Calculated properties

CuIr3Ni2 (P3m1) / PBEsol / atomic volume 12.7 Å³ per atom
PdAu2Ag2Sb (P-4m2) / PET-MAD-S 1.6 (machine-learned potential) / atomic volume 21.1 Å³ per atom
SnCdO2 (Cm), Cm-ordered, unlike-pair fraction 100% / MACE-MPA-0 (machine-learned potential) / atomic volume 19.1 Å³ per atom
BaCd2PAs (P4mm) / r2SCAN / atomic volume 30.1 Å³ per atom
WMo3Te8 (Pmm2) / LDA / atomic volume 24.2 Å³ per atom
Sr3NiNb2O9 (P-3m1) / PBE+U / atomic volume 13.3 Å³ per atom
Al2NP (P3m1) / PBEsol / atomic volume 14.9 Å³ per atom
wurtzite InN (P63mc) / PBEsol+D3 / atomic volume 15.2 Å³ per atom [expt.: volume 15.39 Å³/atom (diffraction)]
Ta2NbPSe10 (Pmm2) / PBEsol / atomic volume 25.1 Å³ per atom
V2O5 (Pmm2) / LDA / atomic volume 10.1 Å³ per atom [expt.: V2O5 (Pmmn): volume 12.65 Å³/atom (diffraction)]
tetragonal SrRuO3 (I4/mcm), +0.75% uniaxial strain parallel to [100] / PET-OMat-S (machine-learned potential) / atomic volume 12.5 Å³ per atom [expt.: unstrained SrRuO3 (Pnma): volume 12.08 Å³/atom (diffraction)]
Cd3Hg2Se5 (I-4m2) / CHGNet 0.3.0+D3(BJ) (machine-learned potential) / atomic volume 29.2 Å³ per atom
In2GaPAs2 (Imm2) / revPBE / atomic volume 27.6 Å³ per atom
TiGeO4 (Cmmm) / rigid-ion Morse (force field) / atomic volume 9.9 Å³ per atom
KInClBr (P4mm) / PBE / atomic volume 29.7 Å³ per atom
CaH2 (Fm-3m) / PBEsol / atomic volume 12.9 Å³ per atom [expt.: CaH2 (Pnma): volume 12.23 Å³/atom (293 K, diffraction)]